Calculated properties

MnAs (manganese arsenide) (space group P6$_3$/mmc, no. 194), with the lattice vectors of MnSb by DFT (PBEsol) -> net magnetization 1.77 μB/atom [measured: unstrained MnAs (NiAs type, P63/mmc): saturation moment per atom = 1.7 μB]
Pb$_2$SSe (space group Fd-3m, no. 227) by PET-MAD-S 1.6 (machine-learned potential) -> bulk modulus 52 GPa
4H-germanium carbide by r2SCAN meta-GGA -> wavenumber of the lowest-lying optical phonon at the Brillouin zone centre (negative if imaginary) 122.6 cm^-1
PdSi (palladium monosilicide) (space group Pm-3m, no. 221) by DFT-LDA -> V/N 13.6 A^3/atom [measured: PdSi (Pnma): volume = 14.51 Å³/atom (diffraction)]
IrRu3O8 (space group Cmmm) by MACE-MPA-0 (machine-learned potential) -> V/N 11.0 A^3/atom
MgZnGe$_2$O$_6$ (space group Pmc2$_1$, no. 26) by SevenNet-l3i5+D3(BJ) (machine-learned potential) (remark: without LO-TO splitting) -> highest optical phonon frequency at Γ 720 cm^-1
YScInN$_3$ (space group P3m1, no. 156), shear strain of +1.2% between the [11-20] and [0001] directions by AM05 (remark: doubtful) -> hole effective mass (harmonic mean over directions) 0.528 m_0
Sr$_2$HfTiO$_6$ (space group P4mm, no. 99), ε$_{biax}$ = +1.5% in the (001) plane by DFT (PBEsol) -> out-of-plane strain ε$_⊥$ for the (001) orientation -1.036 %
Hf$_3$Sn$_3$N$_8$ (space group R3, no. 146) by PET-OMat-S (machine-learned potential) -> VRH shear modulus G 36.57 GPa, VRH Young's modulus 100.0 GPa, c$_{11}$ 189.7 GPa, c$_{12}$ 97.82 GPa, c$_{13}$ 90.60 GPa, c$_{33}$ 197.2 GPa
Ruddlesden-Popper Sr2SnO4 (space group I4/mmm) by WC -> conduction-band effective mass 0.35 m_0
InGa$_2$P$_3$ (space group P3m1, no. 156) by HSE06@PBE -> computed band gap E$_g$ 1.82 eV
KSn4P3O12 (space group R3c), +2.4% biaxial strain in the (0001) plane by SevenNet-l3i5 (machine-learned potential) (remark: doubtful: this method may have relaxed the cell to another structure than the given one) -> V/N 19.2 A^3/atom [measured: unstrained KSn4P3O12 (R3c): volume = 16.74 Å³/atom (293 K, diffraction)]
pyrite-type germanium dioxide by DFT-LDA -> VRH shear modulus G 162.0 GPa, VRH Young's modulus 404.0 GPa, c$_{11}$ 472.0 GPa, c$_{12}$ 163.4 GPa, c$_{44}$ 167.3 GPa [measured: GeO2 (amorphous): Young's modulus = 43 GPa; GeO2 (rutile structure, P42/mnm): shear modulus = 150.8 GPa (298 K, isotropic average)]
Hf3ZrC2N2 (space group C2/m), +2.4% biaxial strain in the (001) plane by DFT (PBE) -> unit-cell edge length a 11.07 Å, cell length b 3.339 Å, lattice parameter c 5.584 Å, ρ$_{calc}$ 11.10 g cm⁻³, average distance from each atom to its closest neighbor 2.287 Å, minimum distance from Zr to its nearest neighbors 2.316 Å
ilmenite-type ZnSnO3 (space group R-3) by DFT (PBE) -> wavenumber of the lowest-lying optical phonon at the Brillouin zone centre (negative if imaginary) 104.5 cm^-1, ε$_∞$ (isotropic average) 4.871, static refractive index n(0) averaged over directions 2.207
Ba2ScTaO6 (space group P4/mmm) by HSE06 hybrid DFT -> computed direct gap E$_g$,dir 2.641 eV [measured: Ba2ScTaO6 (Fm-3m): band gap = 4.66 eV (powder, diffuse reflectance)]
VNbO4 (space group Cmmm), +1% biaxial strain in the (010) plane by DFT (PBEsol) -> longest V–neighbour distance in the first coordination sphere 1.981 Å, out-of-plane strain ε$_⊥$ for the (010) orientation -0.476 %
RbNiBiF$_6$ (space group Imma, no. 74) by PBE+U -> net magnetization 0.00 μB/atom
HInO$_2$ (space group Pmn2$_1$, no. 31), ε$_{biax}$ = -3.6% in the (001) plane by DFT (PBE) -> V/N 10.0 A^3/atom [measured: unstrained HInO2 (Pmn21): volume = 9.80 Å³/atom (diffraction)]
HfTi$_4$V$_2$N$_7$ (space group R3m, no. 160) by DFT (PBEsol) -> unit-cell edge length a 2.987 Å, lattice parameter c 50.83 Å, ρ$_{calc}$ 7.228 g cm⁻³, average distance from each atom to its closest neighbor 2.095 Å, minimum distance from Hf to its nearest neighbors 2.185 Å, longest Hf–neighbour distance in the first coordination sphere 2.189 Å
HfCl$_4$ (hafnium tetrachloride) (space group P2/c, no. 13), uniaxially strained by -1% along [001] by HSE06@PBE -> computed band gap E$_g$ 5.38 eV
CuAu-ordered Ga$_2$PAs (space group P-4m2, no. 115), ε$_{biax}$ = +2% in the (100) plane by HSE06@PBE -> computed direct gap E$_g$,dir 1.170 eV [measured: GaP0.5As0.5 (alloy, F-43m): smallest direct gap = 2.04 eV (polycrystal, 1e+17 carriers per cm³, 300 K, electroreflectance)]
Ca$_4$Co$_6$MoO$_{16}$ (space group Fmm2, no. 42) by PBE+U -> V/N 16.3 A^3/atom
1T-hafnium disulfide (space group P-3m1, no. 164) by PBE+D3(BJ) -> bulk modulus 41 GPa [measured: bulk modulus = 31.9 GPa]